Simulation summary

PET-MAD-S 1.6 (machine-learned potential) gives InGaPSb (space group R3m) (using the InGaAsSb cell parameters) (remark: without LO-TO splitting) a highest zone-center phonon of 326 cm⁻¹.
Experimentally, CaO (Fm-3m) at ambient pressure has a highest zone-centre phonon of 295 cm⁻¹ (infrared dielectric response). DFT-LDA predicts that lime (CaO) (8 GPa) (remark: without LO-TO splitting) has a highest zone-center phonon of 331 cm⁻¹.
PET-MAD-S 1.6+D3(BJ) (machine-learned potential) predicts that CsRb2Ir3S6 (space group Cm) (+2% biaxial strain in the (001) plane) has an energy relative to the unstrained cell of 8.735 meV/atom and a mean in-plane stress, positive in tension of 3.213 GPa.
GGA-PBEsol predicts that Ti2VRh9 (space group P-3m1) has a bulk modulus of 269 GPa.